Computed values

* Ca26CuF54 in Immm: HSE06 hybrid DFT computed energy band gap 4.99 eV
* LiCa26O27 in Fm-3m: r2SCAN meta-GGA computed energy band gap 0.00 eV
* wurtzite BeO in P63mc: evGW0 computed energy band gap 11.51 eV [experiment: band gap = 10.5 eV (wurtzite, approximate value)]
* Bi2OF4 in C2/c: HSE06 hybrid DFT computed energy band gap 5.69 eV
* Ga15HfSe40 in P1: HSE06 hybrid DFT computed energy band gap 0.95 eV
* AgZnPO4 in P21/c: HSE06 hybrid DFT computed energy band gap 3.60 eV
* NaGe2N3 in Cmc21: HSE06 hybrid DFT computed energy band gap 4.01 eV
* HoVO4 in I41/amd: DD-r²SCANH (remark: 4f levels left out) computed energy band gap 5.53 eV [experiment: band gap = 3.79 eV (optical absorption)]
* Mg4TiN4 in P-1: TASK computed energy band gap 3.08 eV
* Mg15HgC8 in F-43m: r²SCANh computed energy band gap 1.68 eV
* SrZnSe2 in I-42d: HSE06 hybrid DFT computed energy band gap 2.20 eV
* Cu4Rh3Sb(SO4)8 in C2/m: HSE06 hybrid DFT computed energy band gap 1.77 eV
* BaPbF6 in R-3m: HSE06 hybrid DFT computed energy band gap 5.32 eV
* AgMgInTe3 in C2221: HSE06 hybrid DFT computed energy band gap 1.64 eV
* Pb2GeTeSe2 in P3m1: HSE06 hybrid DFT computed energy band gap 0.89 eV
* ThSiO4 in P21/c: r2SCAN meta-GGA computed energy band gap 5.36 eV
* Ca2BiO2(AsO4) in Cmc21: HSE06 hybrid DFT computed energy band gap 4.53 eV
* Ba2Sb2O7 in Imma: an optimally tuned hybrid with spin-orbit coupling computed energy band gap 3.67 eV
* AgZnInTe3 in Cm: G0W0 with spin-orbit coupling computed energy band gap 0.99 eV
* Pd16O in I-43m: r2SCAN meta-GGA computed energy band gap 0.00 eV
* Rb2Cu2SnTe4 in Fmm2: HSE06 hybrid DFT computed energy band gap 0.91 eV
* orthorhombic LaScO3 in Pnma: G0W0 with spin-orbit coupling computed energy band gap 6.98 eV [experiment: band gap = 6.0 eV (onset of optical conductivity)]
* Ta2W2O11 in R-3m: HSE06 hybrid DFT computed energy band gap 4.33 eV
* La2HfO5 in Pnma: HSE06 hybrid DFT computed energy band gap 5.32 eV
* V2O2(OH)3 in Cm: r²SCAN+D4 computed energy band gap 0.73 eV
* NaZrNi in Cmcm: r2SCAN meta-GGA computed energy band gap 0.00 eV
* CaFe2O4-type BaHo2O4: HSE06 hybrid DFT (remark: 4f levels left out) computed energy band gap 4.77 eV
* In2SeS in Pmn21: r²SCAN+rVV10 computed energy band gap 1.20 eV
* Y6MoO12 in R-3: HSE06 hybrid DFT computed energy band gap 3.62 eV
* AgAlSnS4 in I-4: r²SCANh computed energy band gap 2.75 eV
* Sr6ZrO8 in Fm-3m: HSE06 hybrid DFT computed energy band gap 5.30 eV
* CuIn12V3O28 in Imm2: r2SCAN meta-GGA computed energy band gap 0.39 eV